Q: What does r²SCAN give for Cu17AlP9 (#119)?
A: The shear modulus of elasticity is 41 GPa and the Young modulus is 111 GPa.

Q: What does r2SCAN+rVV10 give for a (110)-oriented surface of cubic barium titanate?
A: The E_surf is 1.42 J m⁻².

Task: estimate the r²SCAN result for Cu3PSe2S2 (Fmm2).
Answer: formation energy from the elements -0.27 eV per atom

Task: estimate the HSE06 result for TeO3 (Fd-3m).
Answer: mean atomic volume 15.6 Å³ per atom
As measured, TeO3 (R-3c) has a volume of 11.27 Å³/atom (diffraction).